Simulation summary

r²SCAN gives orthorhombic Cd3S2Te in Fdd2, orthorhombic a calculated widest gap near the Fermi level of 1.189 eV and a calculated gap between filled and empty levels of 1.189 eV.
optB86b-vdW predicts that Se incorporated on the O sublattice (site 2 of 4) in orthorhombic Ga2GeO5 in Pnnm, orthorhombic (1/20 substitution) has a calculated widest gap near the Fermi level of 1.775 eV and a calculated gap between filled and empty levels of 1.775 eV.
DD-r²SCANH predicts that CaMg2S3 in P-3m1 has a calculated widest gap near the Fermi level of 4.601 eV and a calculated gap between filled and empty levels of 4.601 eV.
r²SCAN predicts that Si substituting for B in GaBNP in Pmc21 (1 in 8) has a calculated widest gap near the Fermi level of 0.366 eV and a calculated gap between filled and empty levels of 0.000 eV.
HISS predicts that Cl substituting for F in a sheet of AcFBrI (1 in 9) has a calculated widest gap near the Fermi level of 5.171 eV and a calculated gap between filled and empty levels of 5.171 eV.
HSE predicts that Zr3Ge3N8 in Imm2 has a calculated widest gap near the Fermi level of 1.838 eV and a calculated gap between filled and empty levels of 1.838 eV.
DSH predicts that In substituting for Ga in BaGa2B2O7 in Cmcm (1 in 4) has a calculated widest gap near the Fermi level of 7.546 eV and a calculated gap between filled and empty levels of 7.546 eV.
HSE predicts that a neutral Se vacancy (6-fold site) in KCu3Se2 in C2/m (36-atom cell) has a calculated widest gap near the Fermi level of 1.465 eV and a calculated gap between filled and empty levels of 1.465 eV.
evGW0@PBEsol gives orthorhombic Cd2MgSSe2 in Cmc2_1, orthorhombic a calculated widest gap near the Fermi level of 2.310 eV and a calculated gap between filled and empty levels of 2.310 eV.
DD-PBE0 predicts that Ge incorporated on the As sublattice in monazite-type lanthanum arsenate (1/4 substitution) has a calculated widest gap near the Fermi level of 3.911 eV, a calculated gap between filled and empty levels of 3.439 eV, a net spin moment of the cell of 1 μB and a largest spin moment on one atom of 0.767 μB.
When Sb2S3 (Pnma) is measured, the band gap is 1.7 eV (orthorhombic stibnite, single crystal, optical absorption). HSE06+D3 gives orthorhombic antimony(III) sulfide a calculated widest gap near the Fermi level of 1.845 eV and a calculated gap between filled and empty levels of 1.845 eV.
HSEsol predicts that RbAgHgSe2 in C2/m has a calculated widest gap near the Fermi level of 0.727 eV and a calculated gap between filled and empty levels of 0.727 eV.
r²SCAN+rVV10 predicts that MgCd4S3Se2 in Cm has a calculated widest gap near the Fermi level of 1.251 eV and a calculated gap between filled and empty levels of 1.251 eV.
HSE gives Rb incorporated on the Cs sublattice in tetragonal Cs2H2Pd in I4/mmm, tetragonal (1/10 substitution) a calculated widest gap near the Fermi level of 1.974 eV and a calculated gap between filled and empty levels of 1.974 eV.
DFT-LDA gives monoclinic HO2RbS in C2/m, monoclinic a calculated widest gap near the Fermi level of 3.197 eV and a calculated gap between filled and empty levels of 3.197 eV.
Measurements on undoped GaS6Y3 (Cmc21) find a band gap of 2.88 eV (powder, optical absorption edge). HSE gives Pb incorporated on the Ga sublattice in orthorhombic GaS6Y3 in Cmc2_1, orthorhombic (1/4 substitution) a calculated widest gap near the Fermi level of 1.325 eV, a calculated gap between filled and empty levels of 0.738 eV, a net spin moment of the cell of 1 μB and a largest spin moment on one atom of 0.267 μB.